Calculated properties

crystal  space group  case  functional  result  observed
B2Al4P3As3  P3m1  -  HSE  calculated smallest direct gap 1.098 eV  -
In$_4$Ga$_2$P$_5$As  P3m1  -  r²SCAN+rVV10  calculated smallest direct gap 0.486 eV  -
CdZn$_2$Te$_3$  P3m1  -  r²SCAN+D4  calculated smallest direct gap 1.309 eV  -
Li$_2$YBiTe$_4$  P2/m  -  B3PW91  calculated smallest direct gap 2.430 eV  -
Cs$_3$TaO$_2$S$_2$  Imm2  -  rev-vdW-DF2  calculated smallest direct gap 2.793 eV  -
ordered Sn$_{0.5}$Ge$_{0.25}$Si$_{0.25}$O$_2$  C2/m  -  MGGAC  calculated smallest direct gap 2.844 eV  -
K$_2$CdSiTe$_4$  I$\bar{4}$2m  -  HSE  calculated smallest direct gap 1.870 eV  -
ordered SnS$_{1.25}$Se$_{0.75}$  Pm  -  HSE06+D3(BJ)  calculated smallest direct gap 1.744 eV; directionally averaged hole effective mass (harmonic mean) 0.533 m₀  SnS1.25Se0.75 (alloy, P-3m1): optical gap 1.71 eV (300 K, piezoreflectance)
MgZrIrTl  F$\bar{4}$3m  -  GGA-PBEsol  calculated smallest direct gap 1.069 eV  -
YSc$_2$InN$_4$  I4/mmm  +2% [110] uniaxial strain  HSE  calculated smallest direct gap 1.707 eV  -
Al$_3$NPAs  P3m1  under biaxial strain of +1% in the (11$\bar{2}$0) plane, other dimensions fixed  HSE12  calculated smallest direct gap 0.381 eV; strain-induced change in total energy 2.988 meV atom⁻¹; average of the two in-plane principal stresses (tension taken as positive) 2.670 GPa  -
NaIn3P2Te2  P-4m2  -2% biaxial strain in the (001) plane  HSE  calculated smallest direct gap 1.242 eV; strain-induced change in total energy 5.200 meV atom⁻¹; average of the two in-plane principal stresses (tension taken as positive) -1.361 GPa  -
Sr$_2$Sb$_2$O$_2$S$_3$  C2/m  -  GGA-PBEsol  calculated smallest direct gap 1.091 eV  Sr2Sb2O2S3 (P21/c): band gap 2.44 eV (powder, diffuse reflectance)
PbSi$_7$C$_8$  R3m  -  r²SCAN  calculated smallest direct gap 1.034 eV  -
YN  P6$_3$/mmc  applied [1$\bar{1}$00]–[11$\bar{2}$0] shear of +3%  HSE  calculated smallest direct gap 1.980 eV  unstrained YN (Fm-3m): smallest direct gap 1.45 eV (powder, optical absorption edge)
SrCaMgTeO$_6$  Cm  -  AM05  calculated smallest direct gap 2.952 eV  -
ordered Hf$_{0.5}$Zr$_{0.5}$GeO$_4$  I$\bar{4}$m2  under biaxial strain of +0.8% in the (100) plane  r²SCAN+D3(BJ)  calculated smallest direct gap 4.976 eV  -
FrRbAg2Te2  P-3m1  at 3 GPa  HSE  calculated smallest direct gap 1.455 eV  -
CaInCl$_3$  Cmcm  -  HSE12+SOC  calculated smallest direct gap 4.666 eV  -
RbTlI$_2$O$_6$  Pm  -  r²SCAN  calculated smallest direct gap 3.021 eV  -
RbLi2CuS2  I4/mmm, no. 139  -  DD-r²SCANH  calculated smallest direct gap 5.236 eV  -
ZnS  P6$_3$mc  pressure: 2.5 GPa  r²SCAN+D3(BJ)  calculated smallest direct gap 2.851 eV  ZnS (sphalerite, F-43m) at ambient pressure: band gap 3.6 eV
BaSeI  Immm  -  TASK  calculated smallest direct gap 3.091 eV  -
KAuH$_2$  R$\bar{3}$m  -  r²SCAN  calculated smallest direct gap 3.541 eV  -